- TiMoSi4 (Amm2): GGA-PBEsol enthalpy of formation -0.43 eV atom⁻¹
- Pt2PdNiSi4 (Pm): LDA (remark: doubtful: it includes the strain energy of another functional's geometry) enthalpy of formation -0.67 eV atom⁻¹
- chalcopyrite BeSnAs₂, uniaxial [110] strain of +1%: LDA mean atomic volume 21.6 Å^3/atom
- 27R-silicon carbide, uniaxial [11̄00] strain of +1%: EDIP (force field) mean atomic volume 10.4 Å^3/atom [experimental value: unstrained SiC (27-layer polytype, R3m): volume 10.34 Å³/atom (diffraction)]
- white tin (tin): PET-OMat-S (machine-learned potential) mean atomic volume 28.5 Å^3/atom [experimental value: volume 27.05 Å³/atom (diffraction)]
- cubic Ca₂MgWO₆ (calcium magnesium tungstate) (Fm3̄m): r²SCAN mean atomic volume 11.8 Å^3/atom [experimental value: Ca2MgWO6 (P21/c): volume 11.60 Å³/atom (293 K, diffraction)]
- HfSiTe, sheet, +2% biaxial strain in its plane: optB88-vdW avg. in-plane σ_2D (tension > 0) 3.715 N/m
- rhombohedral PbGeSe₃ (R3m), lattice parameters set to PbSiSe₃ values: TPSS density of states within about 0.2 eV of the Fermi energy 0.310 states/eV per atom